Computed values

DFT (PBE) run on SnSb, (001)-oriented film, thickness ≈ 9 Å, Y substituted for the outermost Sn finished: density of states within about 0.2 eV of the Fermi energy = 0.315 states/eV per atom
SevenNet-l3i5 (machine-learned potential) run on SiGe [Imm2], neutral Ge vacancy (site 2 of 5), 30-atom cell, Si-rich finished: defect formation energy = 1.99 eV
DFT (PBEsol) run on Cd2SnO4, (010)-oriented film, thickness ≈ 10 Å, Zn substituted for the outermost Cd finished: ionization potential = 6.75 eV
HSE06@PBE run on wurtzite-derived MgGeN2, neutral germanium self-interstitial, 32-atom supercell finished: calculated largest Eg near the Fermi energy = 1.557 eV, calculated HOMO-LUMO gap = 1.557 eV [experiment: MgGeN2 (Pna21): band gap = 4.28 eV (film, optical transmittance)]
DFT (PBEsol) run on Gd2O2Se [P-3m1], F substituting for O, 16.7% F finished: cell spin magnetic moment = 41 μ_B, largest local spin magnetic moment μ_spin = 6.691 μ_B
PET-OMat-S (machine-learned potential) run on Nb4C4N [Cm] finished: atomic volume = 12.2 Å^3/atom
DFT (PBEsol) run on CaAg [Cmcm] finished: density of states within about 0.2 eV of the Fermi energy = 0.580 states/eV per atom, mean Fermi speed = 5.399 10⁵ m/s
DFT (r2SCAN) run on ZrTi7N4 [Amm2], neutral Ti vacancy (site 3 of 4), 24-atom cell, from the pure elements finished: defect formation energy = 3.89 eV
DFT-LDA run on SrPbTi2O6 [I-42m] (remark: doubtful: the cell and its end members may not have kept one structure) finished: mixing enthalpy with respect to I4/mcm SrTiO3 and I4/mcm PbTiO3 = -0.614 meV atom⁻¹
DFT-LDA run on FeNiSn2 [P6/mmm] finished: calculated band-gap energy = 0.00 eV
DFT (PBEsol) run on VMnAlB2(010) surface [Amm2], 7.3-Å-thick slab (remark: doubtful) finished: average distance from each atom to its closest neighbor = 1.993 Å, distance between the top and bottom atomic planes of the slab = 5.922 Å, shortest interatomic distance = 1.715 Å
hybrid DFT (HSE06) run on cubic BaZrO3 [Pm-3m] finished: calculated largest Eg near the Fermi energy = 4.532 eV, calculated HOMO-LUMO gap = 4.532 eV [experiment: band gap = 5.0 eV (perovskite, powder, optical spectroscopy)]
HSE06@PBE run on CaSO4 [F-43m] finished: calculated band-gap energy = 6.64 eV
DFT (r2SCAN) run on Ta3NbC4 [Cmmm] finished: unit-cell parameter a = 6.313 Å, unit-cell parameter b = 8.946 Å, unit cell dimension c = 3.157 Å
HSE06@PBE run on BiPO4 [Cmcm], (001) surface, 14.4 Å film finished: calculated Eg^dir = 5.462 eV
DFT-LDA run on ordered W0.5Mo0.5Se2 [P-6m2], neutral selenium vacancy (next to 3 W), 24-atom cell, μi = μi(pure element) (remark: doubtful: it includes the strain energy of another functional's geometry) finished: defect formation energy = 3.43 eV
DFT (PBE) run on NiAg2Al3(110) surface [P4/mmm], 8.4-Å-thick slab finished: density of states within about 0.2 eV of the Fermi energy = 0.357 states/eV per atom
DFT (PBEsol) run on Nb2Cr2CN [P4mm] finished: density of states within about 0.2 eV of the Fermi energy = 0.404 states/eV per atom, Hill-averaged shear modulus GH = 173.5 GPa, Young's modulus (Voigt–Reuss–Hill average) = 436.0 GPa, elastic modulus C11 = 547.0 GPa, elastic modulus C12 = 230.1 GPa, elastic modulus C13 = 151.6 GPa
TPSS run on rock-salt ScN [Fm-3m] finished: density of states within about 0.4 eV of the Fermi energy = 0.034 states/eV per atom
hybrid DFT (HSE06) run on Mg6Zn2Te7I [Cm], dopants close together finished: calculated HOMO-LUMO gap = 1.367 eV
SCAN run on MgMnS2 [Cm], (010) surface, 7.3 Å film (remark: not the ground state; doubtful: it includes the strain energy of another functional's geometry) finished: surface energy γ = 0.58 J/m²
DFT (PBE) run on Fe4Co(10-11) surface [R-3m], 4.2-Å-thick slab (remark: doubtful) finished: density of states within about 0.2 eV of the Fermi energy = 1.666 states/eV per atom
DFT (PBEsol) run on YVSi2S2 [P4mm] finished: density of states within about 0.4 eV of the Fermi energy = 0.446 states/eV per atom, spin polarisation of the electronic states near the Fermi level = 15.49 %, largest local spin magnetic moment μ_spin = 0.299 μ_B
revPBE run on Bi2Sb2S3Te3, lead at the antimony position (6-fold site) in a sheet, 1/4 substitution (remark: doubtful: the moment doesn't fit the electron count, so bands are partly filled on this k-mesh) finished: cell spin magnetic moment = 0.513 μ_B, largest local spin magnetic moment μ_spin = 0.030 μ_B